DFT results

HSE run on Ba2BiTaO6 in C2/m, #12, -4.5% [010] uniaxial strain finished: calculated smallest direct gap = 3.269 eV, mh* (harmonic average over directions) = 0.403 m₀, strain energy Es = 17.41 meV/atom, uniaxial stress σ (positive in tension) = -7.763 GPa; vs expt.: Ba2BiTaO6 (R-3): band gap = 3.2 eV (film, 40 nm, optical absorption)